First-principles data

AlCoB (space group C2/m) was studied in r2SCAN, where its volume equals 10 Å³/atom. VSbP (space group Pmm2) was studied in r2SCAN+rVV10, where its formation energy equals -0.6 eV/atom. Within r2SCAN, MoRe3C2 (space group P-6m2) is found to have a formation energy of -0.1 eV/atom. WAl2O6 (space group P-31m) was studied in r2SCAN+U, where its shear modulus equals 186 GPa and its Young's modulus equals 453 GPa. HfPb2O4 (space group Pbam) (light: 405, lifetime: 1, gap: HSE06, bands: semilocal) was studied in HSE06, with r2SCAN's spin-orbit correction, where its calculated band gap in the cell equals 2.90 eV. WAg2Cs4SiS8 (space group C2) was studied in HSE06, where its volume equals 33 Å³/atom. C14 ScFe2 (space group P63/mmc) was studied in r2SCAN, where its formation energy equals -0.1 eV/atom. Within r2SCAN, CoFe3Nb2Li2P4 (space group P-42m) is found to have a volume of 13 Å³/atom. Within r2SCAN, AlPO4 (space group P42/mnm) is found to have a volume of 18 Å³/atom. As measured, AlPO4 (P3121) has a volume of 12.89 Å³/atom (diffraction). Within r2SCAN+rVV10, Pd2La2S5 (space group C2/m) is found to have a volume of 22 Å³/atom. Within r2SCAN, the (11-20) surface of VRu3Si2 (space group P-3m1) is found to have a surface energy of 2.0 J/m2. Co2BaAsP (space group I4mm) (double counting: fixed, bands: pbesol, kelvin: 600) was studied in PBEsol+DMFT at 600 K with a fixed double counting, paramagnetic, where its paramagnet's gap by DMFT equals 0.0 eV, its mass enhancement by DMFT equals 1.43, its electronic heat capacity coefficient γ by DMFT, per formula unit equals 20.9 mJ/(mol K²), its paramagnet's largest lasting local moment along one axis by DMFT equals 0.28 μB and its largest instantaneous local moment along one axis by DMFT equals 1.42 μB. AlMnV7Hf3 (space group P3m1) was studied in r2SCAN (remark: the magnetic order is undecided), where its net magnetic moment equals 0.2 μB/atom. K2O (space group Pnma) was studied in HSE06, where its calculated band gap equals 3.7 eV. Within r2SCAN+rVV10, PbMgCd4O8H6F4 (space group Pm) is found to have a shear modulus of 35 GPa and a Young's modulus of 95 GPa. FeSc2Te4 (space group Pm) was studied in r2SCAN+rVV10, where its formation energy equals -1.0 eV/atom. RuZrSc2 (space group P4/mmm) was studied in r2SCAN, where its volume equals 20 Å³/atom. Within r2SCAN, AlGa4BeCu6Sc6Li5 (space group P1) is found to have a net magnetic moment of 0.0 μB/atom. Mg2AsBr (space group I-42d) was studied in r2SCAN, where its volume equals 28 Å³/atom. Ru6Si (space group R-3m) was studied in r2SCAN, where its formation energy equals 0.0 eV/atom. NiAs-type NiTe(20-21) surface was studied in r2SCAN, where its work function equals 4.7 eV. Within r2SCAN, In5Mn3O12 (space group P-6m2) is found to have a volume of 12 Å³/atom. Within r2SCAN, Zr2CuN3 (space group P63/mmc) is found to have a volume of 13 Å³/atom. Within PBEsol, Ni3Mn (space group P63/mmc) is found to have a bulk modulus of 196 GPa. Within r2SCAN, AlGe3MoN5 (space group Pca21) is found to have a density of 5.40 g/cm³, an energy above competing phases of 43 meV/atom, a cohesive energy of 4.97 eV/atom and a states at Fermi level of 0.06 per eV per atom. Within HSE06, Ca2SrH6 (space group Pnma) is found to have a calculated least direct gap of 4.05 eV. Cr7AlO12 (space group P3) was studied in r2SCAN+U, where its net magnetic moment equals 0.0 μB/atom. Be2Cu2O5 (space group Pca21) was studied in r2SCAN, where its density equals 4.59 g/cm³, its energy above competing phases equals 70 meV/atom, its cohesive energy equals 4.89 eV/atom and its states at Fermi level equals 0.10 per eV per atom. Within r2SCAN, Ru4VSi3 (space group Im-3m) is found to have a bulk modulus of 284 GPa. Al5Fe2Ge3 (space group P1) was studied in r2SCAN, where its density equals 5.02 g/cm³, its cohesive energy equals 3.90 eV/atom and its states at Fermi level equals 0.335 per eV per atom. Within r2SCAN+rVV10, CdBr3Cl2(0 2 1) surface (space group P-1) (remark: perhaps lowered by a distortion) is found to have a surface energy of 0.2 J/m2. Mn5Ta4Zr (space group R-3m) was studied in r2SCAN, where its shear modulus equals 112 GPa and its Young's modulus equals 288 GPa.